{"formula": "Cu2WO4", "sg": "Fmm2", "xc": "r2SCANh", "volume per atom [Å³ per atom]": 13.1, "experiment": "Cu2WO4 (P1): volume 12.58 Å³/atom (diffraction)"}
{"formula": "Ni3US4", "sg": "Pm-3n", "case": "no spin", "xc": "r²SCAN", "volume per atom [Å³ per atom]": 15.6}
{"formula": "hexagonal Sc₃Ni₃SiAs₂", "sg": "P-62m, #189", "xc": "r²SCAN", "volume per atom [Å³ per atom]": 14.9}
{"formula": "Th3HfO8", "sg": "I-42m", "xc": "r²SCAN", "volume per atom [Å³ per atom]": 14.2}
{"formula": "tetragonal RbNbN₂", "sg": "I-42d, #122", "xc": "GGA-PBE", "volume per atom [Å³ per atom]": 20.1}
{"formula": "β-Na₂ThF₆", "xc": "r2SCAN0", "volume per atom [Å³ per atom]": 12.9}
{"formula": "orthorhombic RbKSnS₂", "sg": "Pnma, #62", "xc": "r2SCAN+rVV10", "volume per atom [Å³ per atom]": 31.8}
{"formula": "triclinic SrGeB₂Se₆", "sg": "P1, #1", "xc": "HSEsol", "volume per atom [Å³ per atom]": 21.9}
{"formula": "monoclinic Li₂GeO₃", "sg": "C2/c, #15", "xc": "r²SCAN", "volume per atom [Å³ per atom]": 8.1, "experiment": "Li2GeO3 (Cmc21): volume 10.66 Å³/atom (diffraction)"}
{"formula": "triclinic MnCrO₃", "sg": "P-1, #2", "xc": "r2SCAN+U", "volume per atom [Å³ per atom]": 10.0}
{"formula": "cubic Ge", "sg": "I-43d, #220", "xc": "GGA-PBE", "volume per atom [Å³ per atom]": 20.5, "experiment": "Ge (Fd-3m): volume 22.64 Å³/atom (298 K, diffraction)"}
{"formula": "monoclinic Pb₂FeSbO₆", "sg": "C2/m, #12", "xc": "r²SCAN", "volume per atom [Å³ per atom]": 12.7}
{"formula": "orthorhombic BaReN₃", "sg": "Cmcm, #63", "case": "NM calculation", "xc": "GGA-PBE", "volume per atom [Å³ per atom]": 18.2}
{"formula": "monoclinic CoCrO(PO₄)", "sg": "C2/c, #15", "xc": "r2SCANh", "volume per atom [Å³ per atom]": 10.7}
{"formula": "tetragonal Ti₄NiCu", "sg": "P4/mmm, #123", "xc": "r²SCAN", "volume per atom [Å³ per atom]": 14.8}
{"formula": "monoclinic K₂Ag₂F₉", "sg": "Cm, #8", "xc": "r²SCAN", "volume per atom [Å³ per atom]": 16.2}
{"formula": "cubic Ir₃Zn", "sg": "Pm-3m, #221", "xc": "GGA-PBE", "volume per atom [Å³ per atom]": 14.4}
{"formula": "tetragonal Ti₂Ni₂In", "sg": "P4/mbm, #127", "xc": "r²SCAN", "volume per atom [Å³ per atom]": 14.7}
{"formula": "trigonal NaMnWBr₆", "sg": "P312, #149", "xc": "r2SCAN+U", "volume per atom [Å³ per atom]": 27.2}
{"formula": "CsInO2", "sg": "R-3m", "xc": "r2SCAN+rVV10", "volume per atom [Å³ per atom]": 16.7}
{"formula": "trigonal TiNbCSe", "sg": "P-3m1, #164", "xc": "GGA-PBE", "volume per atom [Å³ per atom]": 14.2}
{"formula": "LaRh4Si4", "sg": "I422", "xc": "r²SCAN", "volume per atom [Å³ per atom]": 17.1}
{"formula": "orthorhombic CsSi₂O₃N", "sg": "I2₁2₁2₁, #24", "xc": "r2SCAN+rVV10", "volume per atom [Å³ per atom]": 15.5}
{"formula": "PbLu2F8", "sg": "P21/m", "xc": "HSE", "volume per atom [Å³ per atom]": 13.5}
{"formula": "tetragonal CeCuOSe", "sg": "P4/nmm, #129", "xc": "GGA-PBE", "volume per atom [Å³ per atom]": 17.6}
{"formula": "PbU2O4Br4", "sg": "C2/m", "xc": "r2SCAN+rVV10", "volume per atom [Å³ per atom]": 25.1}
{"formula": "BiO2", "sg": "C2/c", "xc": "r2SCAN+rVV10", "volume per atom [Å³ per atom]": 14.0, "experiment": "volume 13.98 Å³/atom (diffraction)"}
{"formula": "orthorhombic BeMoO₄", "sg": "C222₁, #20", "xc": "r2SCAN+U", "volume per atom [Å³ per atom]": 19.3}
{"formula": "NaRhPtB2", "sg": "Fdd2", "xc": "GGA-PBE", "volume per atom [Å³ per atom]": 14.4}
{"formula": "orthorhombic NaMnC₄Sb", "sg": "Cmcm, #63", "xc": "r2SCAN+rVV10", "volume per atom [Å³ per atom]": 16.0}
{"formula": "orthorhombic PdCl₂", "sg": "Pnnm, #58", "xc": "GGA-PBE", "volume per atom [Å³ per atom]": 32.2}
{"formula": "orthorhombic Cr₂S₃", "sg": "Pbcn, #60", "xc": "r²SCAN", "volume per atom [Å³ per atom]": 16.6}